Relaxed structures from a DFT study of interstitial N in InP (F-43m)

They can include metastable forms and reference structures, such as a clean host or a free molecule. Learned potentials proposed many of the starting structures, and made any amorphous part.

A periodic cell (In27NP27, charge +3), relaxed in r2SCAN+rVV10 with forces of up to 0.42 eV/Å left:
55
Lattice="-8.8286 0 8.8286 0 8.8286 8.8286 -8.8286 8.8286 0" pbc="T T T"
In -11.776 8.791 2.997
In -6.042 8.968 2.988
In -3.246 6.192 3.136
In -8.769 11.626 3.666
P -4.385 4.345 4.356
P -7.426 7.394 4.4
P -10.399 10.111 4.685
In -5.825 5.967 5.744
In -11.749 5.855 5.94
In -11.786 11.783 5.961
In -8.838 14.681 5.955
In -8.817 8.696 6.097
In -5.768 11.732 6.083
P -7.356 4.505 7.141
P -4.388 7.325 7.331
P -13.272 10.241 7.337
P -7.329 10.251 7.436
P -10.304 13.221 7.412
P -10.323 7.235 7.527
In -5.723 3.178 8.495
In -0.241 8.583 8.562
In -11.794 14.697 8.848
In -8.711 5.816 8.859
In -5.84 8.774 8.851
In -11.772 8.852 8.861
In -2.865 11.641 8.858
In -8.823 11.739 8.851
In -5.9 14.669 8.869
P -8.006 2.211 9.68
P -9.582 3.689 10.163
P -7.313 7.303 10.335
P -13.407 7.499 10.281
P -4.366 10.243 10.332
P -10.305 10.288 10.313
P -13.286 13.2 10.301
P -7.371 13.221 10.31
P -10.311 16.166 10.33
N -16.402 10.374 11.067
In -8.811 8.818 11.716
In -5.893 11.733 11.71
In -11.773 11.762 11.759
In -14.709 14.676 11.812
In -8.827 14.686 11.775
P -10.232 7.303 13.207
P -13.27 10.335 13.242
P -7.34 10.263 13.189
P -10.334 13.247 13.222
P -13.221 16.113 13.28
P -16.037 13.259 13.472
In -11.809 8.764 14.61
In -5.89 8.806 14.642
In -8.809 11.76 14.585
P -10.325 10.275 16.027
P -16.133 16.168 16.182
P -13.129 13.229 16.344

A periodic cell (In27NP27, charge +2, atomic moments summing to 0.6 μB), relaxed in r2SCAN+rVV10 with forces of up to 0.28 eV/Å left:
55
Lattice="-8.8286 0 8.8286 0 8.8286 8.8286 -8.8286 8.8286 0" pbc="T T T"
In -11.752 8.809 2.99
In -6.04 8.944 3.022
In -3.251 6.171 3.118
In -8.761 11.655 3.659
P -4.381 4.328 4.351
P -7.412 7.36 4.419
P -10.392 10.133 4.696
In -5.838 5.918 5.759
In -3.008 8.754 5.76
In -11.75 5.857 5.938
In -11.798 11.78 5.989
In -8.837 14.711 5.971
In -8.814 8.684 6.086
In -5.764 11.73 6.069
P -7.362 4.472 7.136
P -4.398 7.31 7.316
P -7.328 10.248 7.43
P -13.287 10.264 7.367
P -10.306 13.238 7.413
P -10.312 7.222 7.536
In -5.817 3.132 8.591
In -5.841 8.761 8.844
In -2.841 11.625 8.845
In -8.825 11.743 8.842
In -5.915 14.686 8.84
In -8.707 5.762 8.868
In -11.778 8.844 8.851
In -11.775 14.731 8.862
P -7.932 2.067 9.727
P -9.523 3.6 10.105
P -7.322 7.295 10.327
P -13.414 7.493 10.28
P -4.372 10.241 10.319
P -10.31 10.289 10.307
P -13.278 13.231 10.289
P -7.373 13.232 10.3
P -10.282 16.229 10.289
N -16.366 10.358 11.214
In -8.815 8.814 11.713
In -5.901 11.729 11.698
In -11.792 11.771 11.745
In -8.84 14.723 11.745
In -14.698 14.686 11.818
P -10.246 7.291 13.192
P -13.273 10.33 13.228
P -7.347 10.265 13.187
P -10.341 13.267 13.19
P -13.209 16.138 13.279
P -16.035 13.288 13.489
In -8.844 11.766 14.572
In -5.884 8.82 14.657
P -10.382 10.271 15.953
P -16.155 16.203 16.185
P -13.128 13.226 16.345
In -9.002 8.766 17.413

A periodic cell (In27NP27, charge -1), relaxed in r2SCAN+rVV10 with forces of up to 0.35 eV/Å left:
55
Lattice="-8.8286 0 8.8286 0 8.8286 8.8286 -8.8286 8.8286 0" pbc="T T T"
In -5.886 5.861 0.08
In -2.743 0.19 2.911
In -5.885 2.967 2.952
In -5.871 8.779 2.977
P -4.381 4.406 4.428
P -7.401 7.326 4.421
P -10.111 10.401 4.432
In -5.864 0.14 5.846
In -5.876 5.894 5.874
In -8.967 8.679 5.939
In -11.68 11.806 5.881
In -5.955 11.369 6.266
P -10.568 7.18 7.233
P -7.404 4.438 7.303
P -13.175 10.344 7.334
P -10.08 13.24 7.268
P -4.385 7.349 7.357
P -7.551 10.023 7.6
In -2.71 5.936 8.646
In -5.855 3.01 8.726
In -8.932 5.92 8.747
In -11.754 8.791 8.82
In -17.518 8.893 8.817
In -11.683 2.946 8.889
In -5.86 8.724 8.943
In -8.934 11.698 8.967
P -13.101 13.345 10.004
P -10.215 16.256 10.247
P -7.447 7.3 10.334
P -16.039 10.343 10.297
P -4.399 10.315 10.309
P -7.417 13.236 10.343
P -10.184 4.372 10.373
P -13.201 7.308 10.356
P -10.513 10.344 10.425
In -5.519 6.171 11.469
In -11.686 5.861 11.809
In -8.905 8.879 11.758
In -8.918 14.708 11.795
In -17.365 11.88 11.857
In -12.245 11.942 11.919
N -14.211 13.476 12.936
P -13.155 16.491 13.144
P -7.418 10.361 13.227
P -10.473 13.252 13.206
P -10.171 7.278 13.304
P -13.286 10.163 13.397
P -15.704 13.024 13.479
In -12.371 14.464 14.432
In -11.667 8.764 14.734
In -8.93 11.844 14.66
In -17.328 14.665 14.65
P -10.254 10.296 16.202
P -16.041 16.233 16.193
P -13.34 13.078 16.33

A periodic cell (In27NP27, charge +1, atomic moments summing to 1.1 μB), relaxed in r2SCAN+rVV10 with forces of up to 0.26 eV/Å left:
55
Lattice="-8.8286 0 8.8286 0 8.8286 8.8286 -8.8286 8.8286 0" pbc="T T T"
In -5.897 5.87 0.04
In -8.812 8.808 0.017
In -2.719 0.189 2.8
In -5.9 2.943 2.974
In -8.801 5.864 2.987
In -2.964 5.865 2.972
In -5.897 8.809 2.983
In -8.834 11.747 2.954
P -4.435 4.394 4.445
P -7.354 7.334 4.462
P -10.265 10.319 4.499
In -8.795 2.878 5.942
In -0.116 5.84 5.946
In -5.892 5.865 5.932
In -8.796 8.814 5.93
In -2.956 8.812 5.922
In -11.83 11.747 5.925
In -5.892 11.744 5.915
In -11.547 5.713 6.065
P -13.306 10.195 7.315
P -7.354 4.379 7.397
P -4.429 7.343 7.397
P -10.269 7.375 7.433
P -7.366 10.306 7.413
P -10.4 13.208 7.435
In -5.892 8.817 8.847
In -2.952 11.762 8.841
In -8.832 5.838 8.866
In -11.828 8.814 8.857
In -14.705 11.726 8.85
In -8.872 11.769 8.863
In -11.84 14.715 8.916
P -10.317 4.385 10.335
P -13.265 7.329 10.336
P -7.437 7.403 10.296
P -16.186 10.268 10.33
P -10.388 10.319 10.311
P -4.434 10.296 10.319
P -7.368 13.213 10.321
P -10.249 16.146 10.303
P -13.34 13.266 10.395
In -6.185 5.841 11.798
In -8.932 8.845 11.772
In -11.831 11.789 11.821
P -12.644 15.883 12.934
P -7.404 10.277 13.211
P -10.333 7.336 13.269
P -13.259 10.275 13.285
P -10.226 13.147 13.265
P -16.284 13.176 13.343
N -14.188 16.107 13.349
In -6.111 8.787 14.753
P -10.306 10.266 16.225
P -13.256 13.233 16.203
P -16.259 16.095 16.235

A periodic cell (In27NP27, charge +1, atomic moments summing to 1.2 μB), relaxed in r2SCAN+rVV10 with forces of up to 0.36 eV/Å left:
55
Lattice="-8.8286 0 8.8286 0 8.8286 8.8286 -8.8286 8.8286 0" pbc="T T T"
In -2.968 2.971 0.005
In -5.904 5.885 0.032
In -8.91 8.827 0.096
In -2.803 0.175 2.815
In -5.905 2.947 2.982
In -8.811 5.85 2.971
In -2.961 5.875 2.974
In -5.905 8.809 2.972
In -8.829 11.787 2.974
P -4.434 4.401 4.444
P -7.367 7.326 4.441
P -10.284 10.312 4.472
In -8.83 2.892 5.94
In -2.982 2.937 5.911
In -5.906 5.864 5.918
In -8.814 8.809 5.906
In -2.959 8.812 5.919
In -5.885 11.751 5.897
In -8.865 14.708 5.918
In -11.607 5.736 5.967
In -6.172 0.092 6.126
P -7.368 4.379 7.389
P -10.293 7.35 7.384
P -4.428 7.329 7.381
P -13.256 10.245 7.364
P -7.362 10.293 7.377
P -10.324 13.209 7.379
In -5.891 8.813 8.828
In -14.744 11.702 8.83
In -8.848 11.753 8.848
In -11.803 14.68 8.837
In -8.834 5.86 8.858
In -11.8 8.793 8.859
P -10.317 4.403 10.33
P -13.263 7.333 10.334
P -7.371 7.362 10.314
P -16.216 10.275 10.346
P -10.311 10.259 10.305
P -4.457 10.318 10.296
P -13.248 13.145 10.276
P -7.364 13.21 10.313
P -10.33 16.119 10.344
In -5.998 5.744 11.661
In -8.863 8.804 11.802
In -11.786 11.712 11.784
P -12.871 15.881 12.894
P -7.392 10.286 13.247
P -10.249 13.134 13.232
P -10.323 7.337 13.274
P -13.256 10.267 13.27
P -16.198 13.234 13.292
N -14.151 16.149 13.82
P -10.335 10.281 16.233
P -13.266 13.257 16.183
P -16.327 16.144 16.333

A periodic cell (In27NP27, charge +1), relaxed in r2SCAN+rVV10 with forces of up to 0.35 eV/Å left:
55
Lattice="-8.8286 0 8.8286 0 8.8286 8.8286 -8.8286 8.8286 0" pbc="T T T"
In -5.867 5.864 0.03
In -8.794 8.829 0.049
In -2.813 0.041 2.784
In -5.877 2.939 2.955
In -8.762 5.852 2.966
In -2.949 5.866 2.975
In -5.866 8.812 2.985
In -8.866 11.719 2.974
P -4.425 4.391 4.436
P -7.331 7.328 4.448
P -10.321 10.244 4.454
In -5.874 5.865 5.927
In -8.809 8.795 5.896
In -2.926 8.819 5.926
In -11.833 11.713 5.9
In -5.884 11.744 5.906
In -8.921 14.673 5.948
In -8.788 2.908 5.956
In -11.583 5.679 6.023
P -13.326 10.226 7.345
P -7.336 4.397 7.412
P -4.407 7.344 7.387
P -10.28 7.354 7.401
P -7.38 10.292 7.371
P -10.393 13.185 7.398
In -11.825 8.804 8.832
In -5.894 8.825 8.812
In -8.863 11.76 8.84
In -8.85 5.841 8.863
In -2.946 11.742 8.854
In -14.691 11.782 8.903
In -11.799 14.713 8.883
P -10.314 4.377 10.337
P -13.247 7.326 10.333
P -7.447 7.42 10.268
P -10.383 10.314 10.287
P -4.435 10.273 10.305
P -7.347 13.197 10.294
P -10.214 16.126 10.285
P -16.163 10.288 10.357
P -13.288 13.328 10.446
In -6.221 5.869 11.793
In -8.924 8.858 11.77
In -11.793 11.781 11.825
P -7.415 10.318 13.2
P -12.776 15.984 13.161
P -10.311 7.34 13.269
P -13.231 10.28 13.288
P -16.287 13.165 13.333
P -10.196 13.156 13.251
N -14.329 16.137 13.397
In -6.194 8.856 14.802
P -10.279 10.273 16.235
P -13.243 13.203 16.213
P -16.259 16.098 16.264

A periodic cell (In64NP64, charge +1, atomic moments summing to 1.1 μB), relaxed in r2SCAN+rVV10 with forces of up to 0.36 eV/Å left:
129
Lattice="-11.7714 0 11.7714 0 11.7714 11.7714 -11.7714 11.7714 0" pbc="T T T"
In -2.931 2.939 0.011
In -5.869 5.85 0.033
In -8.822 8.836 0.021
In -11.77 11.78 0.017
In -5.862 2.989 2.913
In -8.831 5.9 2.941
In -11.769 8.826 2.949
In -5.882 8.823 2.949
In -14.694 11.781 2.939
In -8.828 11.767 2.952
In -11.766 14.714 2.95
P -4.399 4.434 4.413
P -7.358 7.358 4.416
P -10.3 10.293 4.418
P -13.236 13.246 4.426
In -5.698 0.266 5.71
In -8.829 3.003 5.887
In -2.882 3.01 5.878
In -11.776 5.9 5.885
In -5.876 5.902 5.884
In -14.698 8.837 5.895
In -8.826 8.829 5.891
In -2.943 8.828 5.887
In -11.766 11.767 5.889
In -5.882 11.76 5.89
In -8.828 14.699 5.889
In -11.775 17.643 5.885
P -7.354 4.441 7.362
P -10.302 7.359 7.359
P -4.407 7.361 7.364
P -13.238 10.298 7.364
P -7.353 10.294 7.363
P -10.297 13.229 7.362
P -16.111 13.338 7.385
P -13.217 16.202 7.388
In -5.876 3.004 8.839
In -14.686 5.854 8.847
In -8.832 5.903 8.839
In -2.931 5.906 8.838
In -11.77 8.823 8.835
In -5.881 8.831 8.834
In -0.008 8.837 8.827
In -14.738 11.736 8.826
In -8.826 11.76 8.833
In -2.941 11.772 8.838
In -11.787 14.673 8.838
In -5.88 14.699 8.835
In -11.801 2.99 8.853
In -8.855 17.579 8.852
In -8.994 0.268 9.013
P -16.261 10.233 10.23
P -10.303 4.435 10.318
P -13.246 7.357 10.305
P -7.352 7.361 10.308
P -10.302 10.296 10.305
P -4.407 10.297 10.307
P -13.269 13.206 10.306
P -7.354 13.231 10.305
P -10.325 16.13 10.326
P -16.167 16.211 10.319
P -13.228 19.139 10.314
P -19.1 13.341 10.38
In -8.838 3.012 11.836
In -11.775 5.905 11.791
In -5.877 5.906 11.783
In -14.729 8.834 11.761
In -8.83 8.828 11.772
In -17.662 11.736 11.754
In -11.778 11.758 11.779
In -5.877 11.772 11.772
In -14.715 14.704 11.773
In -8.827 14.682 11.787
In -11.773 17.646 11.775
In -14.707 20.607 11.778
P -16.184 7.355 13.244
P -7.354 10.3 13.24
P -16.182 13.208 13.222
P -13.244 16.174 13.244
P -7.374 16.183 13.245
P -10.308 19.131 13.238
P -13.235 4.414 13.252
P -10.289 7.363 13.261
P -19.124 10.297 13.252
P -13.23 10.276 13.258
P -22.061 13.246 13.252
P -10.304 13.218 13.261
P -4.41 13.241 13.25
P -19.098 16.205 13.272
P -16.171 19.139 13.256
P -13.233 22.074 13.251
In -14.695 5.905 14.713
In -5.889 8.836 14.703
In -14.707 11.758 14.711
In -8.823 11.751 14.718
In -17.65 14.675 14.703
In -11.772 14.709 14.715
In -20.602 17.646 14.714
In -14.713 17.647 14.715
In -11.73 8.839 14.757
P -7.385 13.313 16.138
P -13.226 7.363 16.199
P -16.182 10.295 16.186
P -19.125 13.23 16.191
P -13.225 13.219 16.184
P -16.161 16.132 16.165
P -22.064 16.18 16.194
P -10.313 16.203 16.175
P -19.078 19.073 16.161
P -13.252 19.131 16.181
P -16.181 22.072 16.189
P -10.209 10.276 16.278
In -17.636 17.581 17.634
In -11.767 11.751 17.665
In -14.699 14.683 17.661
In -20.592 20.398 17.67
P -13.245 10.3 19.133
P -16.182 13.231 19.133
P -10.346 13.313 19.103
P -19.125 16.165 19.134
P -13.243 16.185 19.115
P -16.133 19.043 19.078
N -19.148 21.142 19.134
P -22.1 19.068 19.18
P -18.823 22.696 19.425
In -17.649 20.306 20.618
P -13.235 13.241 22.077
P -16.18 16.17 22.079
P -19.184 19.037 22.133
P -22.062 22.073 22.073

A periodic cell (In64NP64, charge +1, atomic moments summing to 1.1 μB), relaxed in r2SCAN+rVV10 with forces of up to 0.24 eV/Å left:
129
Lattice="-11.7714 0 11.7714 0 11.7714 11.7714 -11.7714 11.7714 0" pbc="T T T"
In -8.829 8.834 0.008
In -2.886 0.009 2.895
In -5.877 2.962 2.914
In -11.757 8.822 2.935
In -5.889 8.823 2.941
In -8.834 11.771 2.945
P -4.415 4.412 4.409
P -7.362 7.352 4.407
P -10.299 10.294 4.411
P -13.224 13.246 4.404
In -5.636 0.202 5.693
In -8.829 2.963 5.885
In -2.902 2.976 5.865
In -11.759 5.882 5.878
In -5.888 5.889 5.876
In -0.04 5.854 5.869
In -14.663 8.824 5.882
In -8.827 8.826 5.883
In -2.96 8.825 5.879
In -11.758 11.775 5.88
In -5.897 11.77 5.883
In -8.835 14.71 5.883
P -7.361 4.42 7.352
P -10.298 7.352 7.353
P -4.426 7.354 7.353
P -13.219 10.297 7.358
P -7.362 10.296 7.354
P -10.298 13.241 7.36
P -16.121 13.296 7.387
P -13.248 16.185 7.376
In -5.917 2.942 8.824
In -14.651 5.829 8.841
In -8.832 5.889 8.83
In -2.981 5.87 8.828
In -11.756 8.822 8.834
In -5.897 8.827 8.827
In -14.665 11.772 8.828
In -8.827 11.769 8.828
In -2.958 11.772 8.827
In -11.76 14.718 8.829
In -5.888 14.709 8.829
In -8.825 17.64 8.821
In -0.085 8.805 8.854
In -17.408 8.662 8.978
P -19.161 13.154 10.213
P -10.295 4.399 10.291
P -13.222 7.343 10.305
P -7.362 7.355 10.302
P -16.123 10.328 10.346
P -10.297 10.3 10.303
P -4.426 10.298 10.297
P -7.361 13.242 10.3
P -13.231 13.256 10.31
P -16.218 16.169 10.305
P -10.3 16.192 10.306
P -13.305 19.102 10.326
In -20.595 14.675 11.735
In -11.753 5.87 11.778
In -5.905 5.881 11.781
In -14.674 8.808 11.799
In -8.833 8.825 11.771
In -2.988 8.822 11.789
In -17.686 11.768 11.768
In -11.762 11.776 11.771
In -5.887 11.773 11.766
In -0.028 11.775 11.787
In -14.726 14.717 11.77
In -8.831 14.713 11.765
In -2.943 14.711 11.768
In -11.786 17.657 11.77
P -13.241 4.407 13.238
P -16.189 7.355 13.235
P -10.298 7.354 13.248
P -19.134 10.295 13.245
P -13.244 10.317 13.243
P -7.358 10.298 13.238
P -22.069 13.23 13.23
P -16.213 13.246 13.224
P -4.41 13.236 13.239
P -10.302 13.252 13.247
P -19.155 16.172 13.233
P -13.26 16.189 13.241
P -7.358 16.189 13.227
P -10.295 19.117 13.23
P -13.237 22.043 13.228
P -16.228 19.127 13.271
In -11.754 2.946 14.7
In -14.717 5.879 14.702
In -11.8 8.815 14.688
In -5.925 8.838 14.742
In -14.749 11.772 14.697
In -8.823 11.769 14.691
In -17.674 14.718 14.708
In -11.787 14.72 14.708
In -20.596 17.668 14.73
In -14.729 17.66 14.714
In -8.827 17.656 14.706
P -10.375 10.354 16.137
P -16.104 22.053 16.127
P -13.257 7.353 16.179
P -16.198 10.297 16.18
P -19.134 13.242 16.183
P -13.297 13.267 16.158
P -7.365 13.258 16.167
P -22.073 16.185 16.187
P -16.221 16.206 16.18
P -10.298 16.18 16.17
P -13.227 19.115 16.17
P -19.192 19.194 16.26
In -11.849 11.797 17.633
In -14.753 14.729 17.649
In -9.118 8.801 17.651
In -17.691 17.673 17.661
P -18.524 21.81 18.816
P -13.265 10.297 19.123
P -16.197 13.24 19.125
P -10.355 13.268 19.076
P -19.131 16.178 19.127
P -13.228 16.161 19.102
P -16.094 19.053 19.104
P -22.168 19.065 19.184
N -20.074 22.028 19.201
In -9.052 11.763 20.61
In -11.785 14.719 20.602
P -13.249 13.238 22.066
P -16.182 16.18 22.066
P -19.131 19.135 22.057
P -22.15 22.021 22.111
In -17.653 17.652 23.536

A periodic cell (In27NP27, atomic moments summing to 0.5 μB), relaxed in r2SCAN+rVV10 with forces of up to 0.44 eV/Å left:
55
Lattice="-8.8286 0 8.8286 0 8.8286 8.8286 -8.8286 8.8286 0" pbc="T T T"
In -2.81 0.137 2.862
In -2.947 5.864 2.931
In -5.901 8.794 2.927
P -4.417 4.397 4.412
P -7.372 7.316 4.402
P -10.247 10.354 4.436
In -2.936 2.963 5.898
In -5.898 5.864 5.883
In -8.889 8.755 5.866
In -2.944 8.796 5.884
In -5.929 11.66 5.908
In -8.824 14.689 5.883
In -5.973 0.174 5.995
P -10.394 7.233 7.269
P -7.372 4.4 7.361
P -4.414 7.318 7.359
P -7.392 10.172 7.376
P -13.231 10.365 7.419
P -10.276 13.224 7.38
In -5.91 2.95 8.85
In -8.835 5.897 8.828
In -11.799 8.759 8.768
In -8.831 11.702 8.824
In -2.923 11.725 8.839
In -11.773 14.689 8.829
In -5.885 14.667 8.814
In -8.817 17.593 8.821
In -5.877 8.765 8.864
P -10.298 4.394 10.292
P -13.258 7.315 10.284
P -10.287 10.18 10.261
P -16.199 10.264 10.288
P -4.422 10.295 10.282
P -13.2 13.16 10.275
P -7.367 13.199 10.28
P -10.298 16.143 10.306
P -7.28 7.262 10.383
In -11.755 11.664 11.727
In -8.819 2.937 11.753
In -8.803 8.769 11.776
In -5.883 11.762 11.769
In -14.696 14.467 11.808
In -8.828 14.666 11.764
P -10.298 7.317 13.244
P -13.251 10.246 13.235
P -7.397 10.317 13.224
P -10.263 13.117 13.184
P -16.221 13.142 13.29
N -13.295 15.096 13.274
P -13.068 16.708 13.426
In -8.835 11.743 14.732
In -11.812 14.393 14.681
P -10.29 10.246 16.193
P -13.292 13.099 16.233
P -16.16 16.15 16.165

A periodic cell (In64NP64, charge +1, atomic moments summing to 1.1 μB), relaxed in r2SCAN+rVV10 with forces of up to 0.20 eV/Å left:
129
Lattice="-11.7714 0 11.7714 0 11.7714 11.7714 -11.7714 11.7714 0" pbc="T T T"
In -8.831 8.829 0.007
In -2.885 0.015 2.893
In -5.88 2.959 2.92
In -5.888 8.82 2.941
In -8.832 11.768 2.939
P -4.414 4.416 4.407
P -7.364 7.353 4.407
P -10.297 10.294 4.407
P -13.223 13.249 4.403
In -5.635 0.195 5.692
In -8.83 2.955 5.887
In -2.903 2.974 5.864
In -5.889 5.886 5.875
In -0.036 5.855 5.872
In -14.663 8.825 5.876
In -8.828 8.825 5.882
In -2.959 8.822 5.881
In -11.756 11.775 5.876
In -5.898 11.767 5.881
In -8.832 14.709 5.882
P -7.361 4.418 7.349
P -10.297 7.352 7.349
P -4.429 7.354 7.353
P -13.216 10.299 7.353
P -7.364 10.298 7.353
P -10.297 13.244 7.359
P -16.121 13.294 7.38
P -13.25 16.187 7.379
In -5.915 2.934 8.818
In -14.65 5.833 8.84
In -8.831 5.885 8.826
In -2.985 5.87 8.831
In -11.755 8.82 8.832
In -5.899 8.825 8.824
In -14.667 11.772 8.825
In -8.827 11.768 8.828
In -2.961 11.77 8.829
In -11.76 14.715 8.832
In -5.888 14.708 8.83
In -8.825 17.639 8.827
In -0.085 8.806 8.857
In -17.398 8.651 8.994
P -19.159 13.154 10.21
P -10.291 4.4 10.291
P -13.22 7.346 10.304
P -7.363 7.354 10.298
P -16.115 10.324 10.344
P -10.296 10.302 10.301
P -4.43 10.297 10.298
P -7.363 13.245 10.301
P -13.231 13.254 10.308
P -16.221 16.166 10.303
P -10.303 16.192 10.309
P -13.305 19.103 10.326
In -20.588 14.673 11.732
In -11.749 5.87 11.777
In -5.904 5.879 11.777
In -14.669 8.81 11.801
In -8.832 8.824 11.768
In -2.992 8.818 11.789
In -17.682 11.759 11.759
In -11.76 11.775 11.771
In -5.889 11.773 11.768
In -0.025 11.776 11.783
In -14.728 14.71 11.767
In -8.837 14.71 11.77
In -5.883 17.649 11.77
In -11.792 17.652 11.773
P -13.24 4.412 13.237
P -16.188 7.356 13.235
P -10.293 7.355 13.247
P -19.133 10.293 13.241
P -13.242 10.32 13.246
P -7.36 10.3 13.239
P -22.067 13.237 13.228
P -16.217 13.243 13.221
P -4.412 13.242 13.238
P -19.152 16.173 13.232
P -13.263 16.183 13.24
P -7.364 16.189 13.231
P -10.3 19.115 13.23
P -13.238 22.041 13.224
P -10.303 13.25 13.251
P -16.229 19.125 13.27
In -11.754 2.949 14.7
In -14.716 5.882 14.703
In -11.796 8.818 14.69
In -5.922 8.837 14.742
In -14.75 11.772 14.698
In -8.826 11.766 14.699
In -17.672 14.715 14.707
In -11.79 14.715 14.71
In -20.588 17.671 14.731
In -14.73 17.654 14.713
In -8.832 17.653 14.71
In -11.758 20.591 14.706
P -10.379 10.354 16.144
P -16.101 22.056 16.121
P -13.254 7.356 16.18
P -16.198 10.297 16.182
P -19.136 13.241 16.18
P -13.298 13.266 16.161
P -7.364 13.258 16.171
P -22.067 16.19 16.184
P -16.225 16.208 16.182
P -10.3 16.175 16.171
P -13.227 19.113 16.166
P -19.193 19.203 16.263
In -9.121 8.8 17.65
In -11.851 11.796 17.637
In -14.757 14.727 17.648
In -11.758 17.651 17.646
In -17.69 17.679 17.664
P -18.517 21.832 18.867
P -13.268 10.299 19.127
P -16.2 13.24 19.124
P -10.359 13.269 19.079
P -19.131 16.181 19.127
P -13.229 16.163 19.097
P -16.093 19.062 19.103
P -22.166 19.071 19.191
N -20.081 22.049 19.175
In -9.048 11.764 20.605
In -11.786 14.719 20.602
P -13.254 13.241 22.066
P -16.185 16.186 22.064
P -19.131 19.134 22.064
P -22.144 22.021 22.107
In -14.717 14.716 23.539

A periodic cell (In64NP64, charge +2, atomic moments summing to 0.6 μB), relaxed in r2SCAN+rVV10 with forces of up to 0.13 eV/Å left:
129
Lattice="-11.7714 0 11.7714 0 11.7714 11.7714 -11.7714 11.7714 0" pbc="T T T"
In -8.825 8.821 0.027
In -5.977 8.915 2.942
In -14.702 11.747 2.959
In -8.926 11.861 3.053
In -3.205 6.144 3.21
In -11.705 14.638 3.594
P -4.397 4.331 4.418
P -7.357 7.356 4.403
P -10.341 10.297 4.442
P -13.336 13.108 4.639
In -5.874 5.885 5.864
In -14.694 8.795 5.913
In -8.824 8.84 5.872
In -2.946 8.811 5.864
In -5.904 11.762 5.869
In -11.767 11.665 6.043
In -14.738 14.7 6.019
In -8.727 14.706 6.041
In -11.76 17.675 6.018
P -7.315 4.383 7.301
P -4.396 7.335 7.344
P -10.313 7.38 7.312
P -7.347 10.286 7.354
P -16.21 13.197 7.411
P -10.277 13.216 7.407
P -13.236 16.176 7.425
P -13.255 10.203 7.474
In -8.749 5.951 8.682
In -3.014 11.686 8.682
In -14.687 5.854 8.847
In -17.641 8.807 8.841
In -5.875 8.811 8.818
In -17.647 14.716 8.834
In -11.777 20.586 8.834
In -11.752 8.74 8.918
In -14.715 11.742 8.879
In -8.8 11.738 8.861
In -11.75 14.688 8.873
In -5.803 14.69 8.917
In -14.72 17.661 8.867
In -8.804 17.652 8.879
P -10.253 4.469 10.062
P -7.34 7.336 10.279
P -16.192 10.269 10.341
P -10.28 10.265 10.326
P -4.399 10.277 10.279
P -19.112 13.196 10.27
P -13.235 13.22 10.322
P -7.328 13.218 10.326
P -16.186 16.171 10.318
P -10.283 16.173 10.323
P -13.232 19.126 10.319
P -13.218 7.245 10.4
In -8.72 3.106 11.508
In -0.163 11.66 11.507
In -11.622 5.772 11.748
In -2.833 14.559 11.746
In -14.676 8.816 11.781
In -8.797 8.797 11.772
In -5.86 11.735 11.772
In -17.653 11.765 11.799
In -11.749 11.755 11.778
In -14.701 14.704 11.78
In -8.818 14.685 11.778
In -11.765 17.64 11.781
In -5.878 17.613 11.781
In -17.652 17.653 11.775
In -14.712 20.595 11.776
P -10.84 2.012 12.663
P -12.434 3.603 12.972
P -10.273 7.309 13.247
P -16.237 7.403 13.238
P -13.231 10.291 13.248
P -7.325 10.262 13.247
P -16.179 13.235 13.246
P -4.372 13.212 13.246
P -19.15 16.159 13.229
P -13.234 16.172 13.247
P -7.355 16.168 13.247
P -16.18 19.12 13.242
P -10.295 19.118 13.246
P -13.218 22.093 13.23
P -19.245 10.413 13.265
P -10.283 13.22 13.251
N -22.176 13.326 14.153
In -11.735 8.827 14.673
In -8.803 11.741 14.697
In -14.708 11.765 14.712
In -17.655 14.702 14.703
In -11.76 14.697 14.705
In -5.889 14.675 14.672
In -20.577 17.642 14.731
In -14.708 17.647 14.704
In -8.826 17.646 14.712
In -17.636 20.576 14.736
In -11.762 20.594 14.702
P -13.163 7.334 16.189
P -16.189 10.294 16.175
P -10.268 10.262 16.167
P -13.235 13.229 16.173
P -7.323 13.207 16.166
P -19.133 13.279 16.211
P -16.193 16.182 16.163
P -10.292 16.173 16.172
P -19.098 19.094 16.204
P -13.243 19.132 16.163
P -16.155 22.038 16.204
P -21.943 16.272 16.406
In -11.757 11.741 17.606
In -14.72 14.706 17.619
In -8.802 14.695 17.605
In -11.767 17.659 17.619
In -17.627 17.633 17.685
In -20.576 20.575 17.653
In -17.637 23.515 17.652
P -13.217 10.252 19.072
P -16.214 13.25 19.082
P -10.27 13.209 19.06
P -13.256 16.195 19.075
P -19.1 22.038 19.121
P -19.037 16.192 19.243
P -22.03 19.147 19.183
P -16.162 19.101 19.161
In -8.815 11.755 20.542
In -11.76 14.699 20.464
P -13.301 13.19 21.834
P -22.026 22.05 22.039
P -19.103 19.13 22.112
P -16.078 16.155 22.172
